Simulation summary

HSE06 run on trigonal Bi₂Mg₂Te₅ (space group No. 164) (remark: doubtful: the step to a band edge, which was taken from another method's bands, may not hold here) finished: theoretical band-gap energy = 0.00 eV
PBEsol run on tetragonal AgAs₂ (space group No. 140) finished: density of states within about 0.2 eV of the Fermi energy = 0.379 states/eV per atom
MACE-MPA-0 (machine-learned potential) run on SmTiO2S (space group P4/mmm) finished: atomic volume = 14.8 Å3/atom
r2SCAN run on tetragonal PbS₂ (lead(IV) sulfide) (space group No. 140), -0.5% biaxial strain in the (100) plane finished: theoretical band-gap energy = 0.25 eV
PBE run on monoclinic Mo₂ZnCdO₈ (space group No. 3) (remark: doubtful) finished: hole effective mass mh* harmonically averaged over directions = 1.104 mₑ
MEAM (force field) run on TiN (titanium nitride), +1.5% biaxial strain in the (001) plane finished: frequency of the lowest Γ-point optical mode (negative values denote imaginary frequencies) = 499.4 cm-1
r²SCAN+rVV10 run on Ba2SiN2Cl2 (space group C2/m), at 2 GPa finished: atomic volume = 24.5 Å3/atom
GFN1-xTB (tight binding) run on trigonal Mo₂Nb₂SSe₇ (space group No. 156), -0.5% biaxial strain in the (0001) plane finished: density of states within about 0.4 eV of the Fermi energy = 0.521 states/eV per atom, strain energy Es = 0.351 meV/atom, average in-plane stress (tensile positive) = -0.710 GPa
optB88-vdW run on 2H-tungsten diselenide (space group No. 194), +1% biaxial strain in the (0001) plane finished: strain energy Es = 2.790 meV/atom, average in-plane stress (tensile positive) = 2.066 GPa
PBEsol run on BaSrHf2O6 (space group P4/mmm) finished: density ρ = 8.044 g/cm³, avg. NN distance rNN = 2.223 Å, a-axis lattice constant = 4.121 Å, c-axis length = 8.241 Å, mean Hf-site bond distance (CN = 6) = 2.060 Å
r²SCAN+D3(BJ) run on copper(I) bromide-IV, +1.5% biaxial strain in the (001) plane finished: strain energy Es = 1.201 meV/atom, average in-plane stress (tensile positive) = 0.692 GPa
PBE run on monoclinic GeSi₃O₈ (space group No. 5), +1% biaxial strain in the (001) plane, other dimensions held finished: conduction-band effective mass = 0.62 mₑ
HSE06 run on monoclinic Cu₂H₂OS (space group No. 6), -2.4% uniaxial strain along [010] finished: theoretical direct band gap = 1.396 eV
r2SCAN run on β-VSO₅ finished: largest local spin magnetic moment μ_spin = 1.080 μ_B
PBEsol run on LuCuSn (space group P63mc) finished: density of states within about 0.2 eV of the Fermi energy = 0.153 states/eV per atom
PBE run on Na4LiF5 (space group I4/mmm) finished: conduction-band effective mass = 0.63 mₑ
PBE run on orthorhombic Ti₃SrBa₂O₉ (space group No. 25), -3.6% uniaxial strain along [001], other dimensions held finished: theoretical band-gap energy = 1.80 eV
r2SCAN run on Ge7Si (space group P3m1), +2% biaxial strain in the (0001) plane finished: atomic volume = 23.2 Å3/atom
PET-OMAD-S (machine-learned potential) run on A15 GaNb₃ (space group No. 223), +3% uniaxial strain along [001], other dimensions held finished: strain energy Es = 10.18 meV/atom, applied uniaxial stress (σ > 0 for tension) = 6.154 GPa
PBEsol run on rhombohedral CdMgS₂ (space group No. 160) finished: atomic volume = 23.7 Å3/atom
WC run on trigonal Mg₈S₅Se₃ (space group No. 156) finished: theoretical band-gap energy = 2.62 eV
PBE run on A15 Nb3Pt (space group Pm-3n) finished: density of states within about 0.2 eV of the Fermi energy = 1.248 states/eV per atom
r2SCAN run on monoclinic Al₂Sc₅P₇ (space group No. 12), +2% biaxial strain in the (010) plane, other dimensions held finished: avg. NN distance rNN = 2.594 Å, distance from phosphorus to the closest atom in its first coordination shell = 2.524 Å, longest P bond length in the first coordination shell = 2.755 Å
PBEsol run on trigonal AlAg₂Co (space group No. 156), -0.75% uniaxial strain along [11-20] finished: density of states within about 0.2 eV of the Fermi energy = 0.650 states/eV per atom, mean Fermi velocity ⟨vF⟩ = 3.891 10⁵ m/s, electron spin polarization in an energy window around EF = -38.26 %, strain energy Es = 0.352 meV/atom, applied uniaxial stress (σ > 0 for tension) = -1.004 GPa
HSE06@PBE run on orthorhombic GaB₃N₃P (space group No. 25) finished: theoretical band-gap energy = 2.62 eV
WC run on ReMo₂S₅Se, 2D form, -2% uniaxial strain along a shortest lattice vector (remark: doubtful) finished: work function = 4.47 eV
PW91 run on CdZn5Te6 (space group P3m1) finished: atomic volume = 31.2 Å3/atom
PBE run on orthorhombic NiIrGe₂ (space group No. 31), +0.5% biaxial strain in the (001) plane finished: a-axis lattice constant = 3.647 Å, unit cell dimension b = 5.416 Å, c-axis length = 6.111 Å, density ρ = 10.90 g/cm³, avg. NN distance rNN = 2.432 Å, distance from iridium to the closest atom in its first coordination shell = 2.433 Å
HSE06@PBE run on matlockite (PbFCl), -3% uniaxial strain along [001] finished: theoretical band-gap energy = 4.52 eV; vs experiment: unstrained PbFCl (P4/nmm): band gap 5.2 eV (single crystal, reflection spectroscopy)
PBE run on monoclinic CuAgLiTe₂ (space group No. 12) finished: density of states within about 0.2 eV of the Fermi energy = 0.355 states/eV per atom
PBEsol run on rhombohedral PbK₄P₂ (space group No. 166) finished: density of states within about 0.2 eV of the Fermi energy = 0.936 states/eV per atom, Hill shear modulus = 7.38 GPa, Hill-averaged Young's modulus = 19.16 GPa, single-crystal elastic constant C11 = 29.71 GPa, single-crystal elastic constant C12 = 11.60 GPa, single-crystal elastic constant C13 = 9.50 GPa
PBEsol run on orthorhombic Ti₃ZrO₈ (space group No. 21), -1.2% biaxial strain in the (100) plane finished: theoretical direct band gap = 2.194 eV